DFT results

In the lab, unstrained ScPO4 (I41/amd) shows an optical gap of 7.5 eV (powder, exciton peak in VUV luminescence excitation spectrum). When scandium phosphate in Cmmm (on the lattice of ScSbO4) is calculated with GW (G0W0 from r²SCAN), the calculated band gap Eg is 1.87 eV.

In the lab, In0.5Al0.5N (alloy, wurtzite, P63mc) shows an optical gap of 2.56 eV (film, sputtered on sapphire, degenerate n-type 10^20-10^21 cm-3, Burstein-Moss shifted). When ordered In0.5Al0.5N in R-3m is calculated with BLYP+D3(BJ), the calculated band gap Eg is 1.90 eV.

When CdInPSe in R3m (-4.5% uniaxial strain along [0001]) is calculated with SCAN0, the calculated band gap Eg is 1.93 eV.

When Mg0.5Zn0.5O (alloy) is measured, the band gap is 4.5 eV (film, metastable solid solution). When ordered Mg0.5Zn0.5O in P3m1 (+2% biaxial strain in the (0001) plane) is calculated with HSE, the calculated band gap Eg is 3.36 eV.

We ran HISS on AgCuAl2S4 in I-42m (on the lattice of AgCuAl2Se4) and found that its calculated band gap Eg is 2.69 eV.

When NiPt2Pd in P4/mmm is calculated with HSE, the calculated band gap Eg is 0.00 eV.

When Pb2AlNbO6 in Fm-3m (+3.6% shear strain between [001] and [110]) is calculated with TASK, the calculated band gap Eg is 3.40 eV.

We ran optPBE-vdW on Mg2NiZn in Fm-3m and found that its calculated band gap Eg is 0.00 eV.

We ran HSEsol on B5P3Sb2 in R3m and found that its calculated band gap Eg is 0.69 eV.

When ZrAg2 in I4/mmm is calculated with GGA-PBEsol, the calculated band gap Eg is 0.00 eV.

When Sn3C in P-3m1 is calculated with HSE12s, the calculated band gap Eg is 0.00 eV.

When VSn2I6 in C2/m is calculated with LC-ωPBE, the calculated band gap Eg is 6.06 eV.